Computed values

Calculations on MnCl2 [Pn-3m] with r2SCAN+U yield a heat of formation of -1.47 eV per atom. In the lab, MnCl2 (R-3m) shows a formation enthalpy of -481.4 kJ/mol (298 K, quoted from the National Bureau of Standards tables).
Calculations on Sc6RuTe2 [P-62m] with DFT (PBE) yield a calculated band gap of 0.00 eV.
With r2SCAN meta-GGA, we obtain for Cl₈Fe₃ [C2] a largest atomic magnetic moment of 3.70 μB and a magnetisation μ0M of 0.26 T.
Calculations on Li₂Mo₃Se₄ [P1] with r2SCAN meta-GGA yield a heat of formation of -0.90 eV per atom.
Calculations on Ga₃Ir₃MoTi₂ [R3̄c] with DFT (PBE) yield a density ρ of 12.09 g/cm^3, an E_hull (compound itself excluded from the hull) of 24 meV atom⁻¹, a cohesive energy Ec of 5.75 eV per atom and a total density of states (TDOS) at EF of 0.55 per eV per atom.
Calculations on O₆Sn₂Th [C2/m] with r2SCANh yield a calculated smallest valence-to-conduction band separation at the same k-point of 4.51 eV, a density ρ of 7.27 g/cm^3 and an E_hull (compound itself excluded from the hull) of 82 meV atom⁻¹.
Calculations on α-AsMn with PBEsol+DMFT at 600 K with a fixed double counting, paramagnetic yield a charge gap of the paramagnetic DMFT solution of 0.0 eV, a maximum DMFT instantaneous local moment √⟨m_z²⟩ of 3.44 μB and a maximum persistent local moment μ_loc (one Cartesian component, paramagnetic DMFT) of 3.2 μB. In experiments on AsMn (P63/mmc), the band gap is 0 eV (metallic, no gap).
With HSE06 hybrid DFT, we obtain for ordered PdBr₀.₅Cl₁.₅ [P1̄] a calculated band gap of 2.09 eV.
Calculations on KAuCl3 [I4/mmm] with r2SCAN+rVV10 yield a net spin moment of 0.00 Bohr magnetons per atom.
Calculations on As₄Ba₂Fe₃Ni [P1̄] with r2SCAN meta-GGA yield a heat of formation of -0.69 eV per atom.
Calculations on As₄Sr₃Zn₂ [C2/m] with r2SCAN+rVV10 yield a net spin moment of 0.00 Bohr magnetons per atom.
With r2SCANh, we obtain for TiBr2 [P-3m1] a net spin moment of 0.00 Bohr magnetons per atom.
With r2SCAN+rVV10, we obtain for YBr [C2/m] a heat of formation of -1.41 eV per atom.
Calculations on Ba₃Nb₄O₁₂ [P4/mmm] with r2SCAN meta-GGA yield a density ρ of 6.10 g/cm^3, an E_hull (compound itself excluded from the hull) of 5 meV atom⁻¹ and a cohesive energy Ec of 6.58 eV per atom.
With r2SCAN+U, we obtain for LiNiO₄P [Imma] a mean atomic volume of 8.8 Å³/atom. Experiment gives LiNiO4P (Pnma) a volume of 9.81 Å³/atom (diffraction).
With HSEsol, we obtain for LaLuGe2Cl14 [P3] a calculated smallest valence-to-conduction band separation at the same k-point of 6.02 eV, a density ρ of 2.30 g/cm^3 and an E_hull (compound itself excluded from the hull) of 33 meV atom⁻¹.
Calculations on AsI₂PZn₄ [I4̄] with HSEsol yield a calculated band gap of 2.46 eV.
Calculations on rock-salt HfN with r2SCAN meta-GGA yield a mean atomic volume of 11.6 Å³/atom. When HfN (Fm-3m) is measured, the volume is 11.53 Å³/atom (diffraction).
With r2SCAN+D4, we obtain for Br₇NbSi [P3] (remark: the magnetic order is undecided) a net spin moment of 0.11 Bohr magnetons per atom.
With r2SCAN meta-GGA, we obtain for BiFe₂GdO₆ [Pmn2₁] a largest atomic magnetic moment of 6.86 μB, a magnetisation μ0M of 0.70 T and an energy gain of the FM state over the most stable alternative spin configuration of -186 meV per magnetic atom.
With HSE06 hybrid DFT, we obtain for Se₈Sn₂Th₃ [R3̄m] a calculated band gap of 2.42 eV.
With r2SCAN meta-GGA, we obtain for MgPd2Zn [P4/mmm] a net spin moment of 0.00 Bohr magnetons per atom.
With HSE06 hybrid DFT, we obtain for C₂CdCs₂O₆ [R3̄m] a mean atomic volume of 17.1 Å³/atom.
With r2SCAN meta-GGA, we obtain for Cl₃KV [P6₃/mmc] a density ρ of 2.63 g/cm^3, an E_hull (compound itself excluded from the hull) of -28 meV atom⁻¹ and a cohesive energy Ec of 3.83 eV per atom.